r2SCAN+rVV10 run on orthorhombic Gd2MoO6 (space group Ccce) finished: largest atomic moment = 6.84 μB, magnetisation = 0.00 T, lead of parallel spins over the best other order = -4 meV per magnetic atom
G0W0 from r2SCAN, before the exciton run on RbNaO (space group P4/nmm) finished: computed band gap by G0W0, before the exciton = 4.70 eV
r2SCAN+U run on triclinic Cr3NF5 (space group P1) (remark: the magnetic order is undecided) finished: largest atomic moment = 2.90 μB, magnetisation = 0.00 T, lead of parallel spins over the best other order = 0.0 meV per magnetic atom
DFT-r2SCAN run on orthorhombic VIBr (space group Pca21) finished: density = 5.05 g/cm³, energy above competing phases = 113 meV/atom, cohesive energy = 3.39 eV/atom
LAK run on hexagonal diamond Si (space group P63/mmc) finished: volume = 20.4 Å³/atom; vs experiment: Si (Fd-3m): volume 20.02 Å³/atom (300 K, diffraction)
PBEsol+U run on monoclinic FeCl2 (space group C2/m) (remark: relaxed again into space group R-3m) finished: static dielectric constant = 6.0
DFT-r2SCAN run on rhombohedral NaBO2 (space group R-3m) finished: volume = 13.3 Å³/atom; vs experiment: NaBO2 (R-3c): volume 11.08 Å³/atom (diffraction)
r2SCAN+rVV10 run on trigonal ScCrBr6 (space group P-31c) finished: net magnetic moment = 0.00 μB/atom